With DFT (PBE), we obtain for rhombohedral YAl₄N₅ (R3̄m, #166) (biaxially strained by +2% in the (101̄0) plane) a unit-cell edge length c of 37.63 Å, a mass density of 4.456 g/cm^3, a mean nearest-neighbour distance of 2.086 Å, a minimum first-shell coordination distance d_min of Y of 2.321 Å, a maximum first-shell bond length around yttrium of 2.338 Å and a (101̄0) out-of-plane strain of -1.060 %.

With vdW-DF-C09, we obtain for fluorite CdF2 (Fm-3m) (-4.5% uniaxial strain along [110], other dimensions held) an electron effective mass of 0.37 m0. When unstrained CdF2 (Fm-3m) is measured, the electron mass is 0.4 m_e.

With PBEsol+D3(BJ), we obtain for a sheet of Sn2AsPCl2 (remark: doubtful) a conduction band minimum below the vacuum level of 4.31 eV.

Calculations on trigonal V₂Sn₃S₈Se₂ (P3m1, #156) (biaxially strained by +3% in the (0001) plane) with DFT (PBEsol) yield a DOS near E_F (about ±0.4 eV) of 0.455 states/eV per atom, a spin polarisation in the vicinity of the Fermi level of 76.49 % and a maximum atom-resolved spin moment of 1.321 Bohr magnetons.

With DFT (PBE), we obtain for monoclinic LiCuAg₆O₄ (C2, #5) (biaxially strained by -2% in the (010) plane) (remark: doubtful: the cells may differ in a second way, such as a distortion that only some of them made, so their differences needn't come from the stated change) a lattice constant b of 10.12 Å, a mass density of 7.329 g/cm^3, a mean nearest-neighbour distance of 2.079 Å, a minimum first-shell coordination distance d_min of O of 1.985 Å, a maximum first-shell bond length around oxygen of 2.240 Å and a (010) out-of-plane strain of 3.725 %.

With DFT-LDA, we obtain for hexagonal Sn₃P₄ (P6₃/m, #176) a G_VRH of 14.42 GPa, a Young's modulus (Voigt–Reuss–Hill average) of 39.05 GPa, an elastic constant C11 of 61.17 GPa, an elastic constant C12 of 38.41 GPa, an elastic constant C13 of 29.17 GPa and an elastic constant C33 of 86.46 GPa.

With DFT (PBEsol), we obtain for trigonal ZrMoN₂ (P3̄m1, #164) (ε_biax = +3% in the (112̄0) plane, all other strains zero) a mean nearest-neighbour distance of 2.247 Å, a minimum first-shell coordination distance d_min of Mo of 2.217 Å and a maximum first-shell bond length around molybdenum of 2.225 Å.

With PBE+U, we obtain for trigonal Na₁₄Mn₂O₉ (P3̄, #147) a maximum atom-resolved spin moment of 4.510 Bohr magnetons.

With PET-MAD-S 1.6+D3(BJ) (machine-learned potential), we obtain for cubic perovskite cesium lead fluoride a V/N of 22.3 Å^3/atom. As measured, it has a volume of 22.12 Å³/atom (diffraction).

Calculations on orthorhombic SbAlN₂ (Pmc2₁, #26) with HSE06@PBE yield a computed minimum direct energy gap of 1.856 eV.

With GW (G₀W₀@PBE), we obtain for wurtzite aluminum antimonide (biaxially strained by +1% in the (112̄0) plane) a computed electronic band gap of 1.55 eV. Experiment gives unstrained AlSb (F-43m) a band gap of 1.62 eV (300 K).

With DFT (PBEsol), we obtain for FeO (Fm-3m) a V/N of 9.6 Å^3/atom. In experiments on it, the volume is 10.12 Å³/atom (298 K, diffraction).

Calculations on trigonal ZrMo₂ReS₈ (P3m1, #156) (biaxially strained by +2.4% in the (0001) plane) with PBE+D3(BJ) yield a V/N of 19.0 Å^3/atom.

With PET-OMAD-S (machine-learned potential), we obtain for wurtzite gallium phosphide (+1.2% [112̄0] uniaxial strain) an E(ε) − E(0) of 1.009 meV atom⁻¹ and a longitudinal stress in uniaxial tension (+) or compression (−) of 1.350 GPa.

Calculations on orthorhombic ZnHgSeTe (Pmm2, #25) with PBEsol+D3 yield a V/N of 28.3 Å^3/atom.

Calculations on trigonal ordered Sn₀.₈Si₀.₂Se₂ (P3̄m1, #164) with PBE+D3(BJ) (remark: doubtful: the gap is so narrow that the bands may be inverted) yield a harmonic mean of the directional hole effective masses of 0.701 m0.

Calculations on monoclinic CoPt₃Si₄ (Pm, #6) (sheared by +1.5% between the [010] and [001] axes) with SevenNet-l3i5 (machine-learned potential) yield an E(ε) − E(0) of 0.215 meV atom⁻¹ and a stress in shear of 0.671 GPa.

With DFT (PBE), we obtain for a two-dimensional crystal of ReMoS₂Se₂ (strained +1.5% along both in-plane axes) a mean nearest-neighbour distance of 2.441 Å, a thickness excluding van der Waals radii of 3.354 Å, a minimum first-shell coordination distance d_min of S of 2.375 Å and a maximum first-shell bond length around sulfur of 2.487 Å.

Calculations on orthorhombic ScTiN₂ (Pmmn, #59) (+1% [010] uniaxial strain) with DFT (PBE) yield a V/N of 10.5 Å^3/atom.

Calculations on hexagonal Ti₃Co₃GeSi₂ (P6̄, #174) with DFT (PBE) (remark: doubtful: it includes the strain energy of another functional's geometry) yield a ΔE_f of -0.68 eV atom⁻¹.

With DFT (PBEsol), we obtain for tetragonal FePd₃ (P4/mmm, #123) (remark: not the ground state) a net spin moment of 0.98 μ_B/atom. In the lab, FePd3 (Cu3Au type, Pm-3m) shows a saturation moment per atom of 1 μB (approximate value).

With DFT-LDA, we obtain for orthorhombic InGaNSb (Pmm2, #25) a DOS near E_F (about ±0.2 eV) of 0.311 states/eV per atom and a Fermi velocity averaged over the Fermi surface of 6.983 10⁵ m/s.

Calculations on trigonal Zr₄Al₂CN (P3̄m1, #164) (biaxially strained by +2.4% in the (0001) plane) with DFT (PBEsol) yield a (0001) out-of-plane strain of -1.632 %.

With DFT-LDA, we obtain for demicheleite-(Br) (bismuth sulfobromide) (+2.25% [010] uniaxial strain) a harmonic mean of the directional hole effective masses of 0.629 m0, an E(ε) − E(0) of 1.878 meV atom⁻¹ and a longitudinal stress in uniaxial tension (+) or compression (−) of 1.014 GPa.

Calculations on SrPbTi2O6 (Fm-3m) with DFT (PBE) yield a V/N of 12.4 Å^3/atom.

Calculations on hexagonal ordered In₀.₅Ga₀.₅S (P6̄m2, #187) with PBE+D3(BJ) yield an electron effective mass of 0.16 m0.

With PET-OMat-S (machine-learned potential), we obtain for cubic Al₂Ru (Fm3̄m, #225) a V/N of 16.8 Å^3/atom.

With HSE06@PBE, we obtain for HfZr2O6 (C2) a computed minimum direct energy gap of 6.160 eV.

Calculations on orthorhombic Hf₂WTiO₈ (Cmmm, #65) with PET-OMat-S (machine-learned potential) yield a lowest zone-center optical phonon frequency (negative if imaginary) of -258.6 1/cm.

Calculations on monoclinic SnC₅Si₂ (Cm, #8) with DFT (PBE) yield an average C-site bond length (4 nearest neighbors) of 1.777 Å.

Calculations on monoclinic Ru₂FeNi (C2/m, #12) (ε_biax = +2.4% in the (001) plane, all other strains zero) with DFT (PBEsol) yield a DOS near E_F (about ±0.2 eV) of 1.237 states/eV per atom, a Fermi velocity averaged over the Fermi surface of 3.354 10⁵ m/s, a spin polarisation in the vicinity of the Fermi level of -6.97 %, a maximum atom-resolved spin moment of 2.280 Bohr magnetons and an average in-plane stress (tensile positive) of 12.57 GPa.

With WC, we obtain for Ti2CoAl3 (P4mm) (at 7.5 GPa) a V/N of 13.8 Å^3/atom.